Simulation summary

- Zn4HfSnO8 (P2/m, No. 10): SCAN calculated direct gap Eg,dir 2.196 eV
- MgSiO3 (Cm, No. 8), at 2.5 GPa: HSE06@PBE calculated direct gap Eg,dir 3.835 eV [observed: MgSiO3 (enstatite, Pbca) at ambient pressure: band gap = 8.8 eV (300 K, normal-incidence specular reflectance)]
- InGaN2 (R-3m): DFT-PBE calculated direct gap Eg,dir 0.711 eV [observed: In0.5Ga0.5N (alloy, wurtzite, P63mc): band gap = 1.75 eV (film, 295 K, optical absorption)]
- K2BiSbO6 (R3, No. 146), -4.5% biaxial strain in the (10-10) plane: PBE0@PBE calculated direct gap Eg,dir 3.722 eV
- cubic ScPb2TaO6: revPBE calculated direct gap Eg,dir 2.663 eV
- NaLaSn2O6 (I-42m, No. 121): hybrid DFT (HSE06) calculated direct gap Eg,dir 3.634 eV
- ordered ZnS0.75Se0.25 (P3m1, No. 156), +2% uniaxial strain along [0001], other dimensions held: HSE06@PBE calculated direct gap Eg,dir 2.745 eV
- ordered Mg0.25Cd0.25Zn0.5O (Amm2, No. 38): DFT (r2SCAN) calculated direct gap Eg,dir 1.143 eV
- MoSSe (P-6m2), -0.8% uniaxial strain along [1-100]: HSE06@PBE calculated direct gap Eg,dir 1.396 eV
- ordered CdS0.375Se0.625 (R3m, No. 160): DFT (LDA) calculated direct gap Eg,dir 0.593 eV
- ordered Ba0.5Sr0.5PtO3 (P-6m2, No. 187): WC calculated direct gap Eg,dir 1.914 eV
- ordered CaZr0.5Ti0.5O3 (P4mm, No. 99): SCAN calculated direct gap Eg,dir 3.555 eV
- RbZnCO3F (P-6m2, No. 187): GW (G₀W₀@PBE) calculated direct gap Eg,dir 3.054 eV
- SbAlO3 (P4mm, No. 99), at 1 GPa: HSE06@PBE calculated direct gap Eg,dir 2.964 eV
- Hf3ZrO8 (Amm2), on the lattice of Hf3TiO8: BLYP calculated direct gap Eg,dir 4.361 eV
- SnSi4Ge5 (Cm), -3% uniaxial strain along [001]: DFT-PBEsol (remark: doubtful: the gap is so narrow that the bands may be crossed or inverted) calculated direct gap Eg,dir 0.373 eV